First-principles data

| compound | space group | method | volume per atom [Å³/atom] | experiment |
|---|---|---|---|---|
| PbSnTe2 | R-3m | r2SCAN | 34 | - |
| SrAg2SnSe4 (strontium silver tin selenide) | I222 | r²SCAN+rVV10 | 26 | - |
| Pr-Pt-Zn compound PrPt2Zn4 | P42/mnm | r2SCAN | 17 | - |
| CdSiN2 | Pna21 | r²SCANh | 12 | - |
| Mg-Ni-Ga compound MgNi6Ga6 | Immm | r2SCAN | 13 | - |
| Bi2WO6 (bismuth tungsten oxide) | Aea2 | r2SCAN | 14 | Bi2WO6 (Pca21): volume 13.53 Å³/atom (296 K, diffraction) |
| FeAl31O48 (iron aluminum oxide) | R3 | r2SCAN | 9 | - |
| Mn7As10O18Cl8 | P-1 | r²SCAN+U+rVV10 | 17 | - |
| BiGaTe2 (bismuth gallium telluride) | R3m | r2SCAN | 34 | - |
| PrMgGe | I4/mmm | r2SCAN | 24 | - |
| InVO4 | P-1 | HSE06 | 15 | InVO4 (Cmcm): volume 13.53 Å³/atom (diffraction) |
| BaGa2SiSe6 | P1 | r2SCAN | 27 | - |